DFT results

- LiNbO3-type magnesium titanate, under uniaxial strain of -1% in the [0001] direction: PET-OMAD-S (machine-learned potential) average lattice thermal conductivity at 300 K 11.40 W m⁻¹ K⁻¹, lattice thermal conductivity perpendicular to the c axis at 300 K 11.52 W m⁻¹ K⁻¹, lattice contribution to the c-axis thermal conductivity at 300 K 11.18 W m⁻¹ K⁻¹, mean phonon thermal conductivity κ$_{ph}$ at 300 K, excluding phonon-isotope scattering 11.52 W m⁻¹ K⁻¹ [observed: unstrained MgTiO3 (R-3): thermal conductivity 7.53 W/(m K) (commercial dielectric ceramic grade)]
- hafnium diantimonide (HfSb$_2$) (P4/nmm): rMS-RPBEl D(E) averaged from about 0.2 eV below to about 0.2 eV above E$_F$ 0.372 states/eV per atom
- AuCaP (Cmcm): PBEsol mean atomic volume 20.2 Å3/atom [observed: AuCaP (P63/mmc): volume 20.47 Å³/atom (diffraction)]
- SnCu$_3$Sr$_2$ (R-3m): PET-OMat-S (machine-learned potential) G$_{Hill}$ 20.03 GPa, Hill Young's modulus E$_H$ 53.12 GPa, elastic stiffness c11 81.87 GPa, elastic stiffness c12 31.96 GPa, elastic stiffness c13 38.70 GPa, elastic stiffness c33 75.99 GPa
- Al$_3$Ga$_3$P$_2$Sb$_4$ (P3m1): PBEsol elastic stiffness c44 25.78 GPa, Poisson's ratio (Voigt–Reuss–Hill average) 0.273, Vickers hardness (empirical model) 4.725 GPa, polycrystalline P-wave velocity 4.731 km/s, polycrystalline shear wave velocity 2.644 km/s, Debye temperature derived from elastic moduli 296.0 K
- Pb3SeTe2 (Immm): LC-ωPBE calculated VBM–CBM gap 4.28 eV
- Al$_3$InN$_3$As (R3m), ε$_{biax}$ = +1.5% in the (0001) plane, all other strains zero: r²SCAN min. optical phonon freq. at Γ (imag. as negative) 83.88 cm⁻¹
- CaSn2Sb (P4/mmm): LAK calculated VBM–CBM gap 0.00 eV